First-principles data

Formula; Symmetry; System; Method; Remark; Result; lab value
NbAs2; C2/m, No. 12; initialized in the C2 phase; PBEsol; doubtful: it includes the strain energy of another functional's geometry; total-energy difference E − E_C2/m 0.09 meV/atom; -
CuGaS2; Fdd2; -; HSEsol; -; calculated bandgap energy 2.10 eV; CuGaS2 (I-42d): band gap 2.33 eV
Cd4Zn2S5Te; P3m1, No. 156; at a pressure of 1 GPa; Stillinger-Weber (force field); -; V/N 24.2 Å³/atom; -
Zr2Ti2NbN5; C2/m, No. 12; -; rev-vdW-DF2; -; density of states within about 0.2 eV of the Fermi energy 0.397 states/eV per atom; -
LiMn3Fe2O8; R3m; at 3 GPa; r2SCAN; -; "density of states within about 0.4 eV of the Fermi energy 0.659 states/eV per atom; spin polarization ratio near the Fermi energy -49.73 %; maximum local spin moment 3.663 Bohr magnetons"; -
ZnGeN2; P-6m2, No. 187; at a pressure of 12 GPa; LDA; -; V/N 11.2 Å³/atom; ZnGeN2 (Pna21) at ambient pressure: volume 11.40 Å³/atom (diffraction)
CuGaAsCl; Cc; +1.5% uniaxial strain along [010], other dimensions held; MACE-MPA-0 (machine-learned potential); -; "energy difference ΔE with respect to the unstrained lattice 0.510 meV/atom; axial stress under uniaxial loading (tensile positive) 0.443 GPa"; -
alpha-cristobalite SiO2; -; -; vdW-DF-C09; -; V/N 12.1 Å³/atom; volume 14.35 Å³/atom (diffraction)
CrI3; -; freestanding sheet, +3% in-plane biaxial strain; PBEsol; -; net spin moment 0.75 Bohr magnetons per atom; -
Ge2Bi2SeTe4; Cm, No. 8; -; MACE-MPA-0 (machine-learned potential); -; formation energy per atom -0.16 eV atom⁻¹; -
MnBi2S4; R-3m, No. 166; -; LDA; doubtful; electron band mass 1.35 m₀; -
MnFe6Pt2Pd; P4mm; -; PBEsol; -; V/N 12.3 Å³/atom; -
BaCdBiF; P4/nmm, No. 129; uniaxially strained by -1% along [001]; PET-MAD-S 1.6 (machine-learned potential); without LO-TO splitting; top zone-centre optical mode 213 cm⁻¹; -
RhCo2Pt3; P4/mmm; -; MACE-MPA-0 (machine-learned potential); -; V/N 14.1 Å³/atom; -
Co3Ni2Si10; C2/m; +2.4% biaxial strain in the (001) plane; PBE; -; "maximum first-shell bond length around nickel 2.376 Å; (001) out-of-plane strain -2.239 %"; -
WSe2; -; freestanding sheet, lattice fixed to that of WS2; HSE06@PBE; -; calculated direct band gap 2.726 eV; -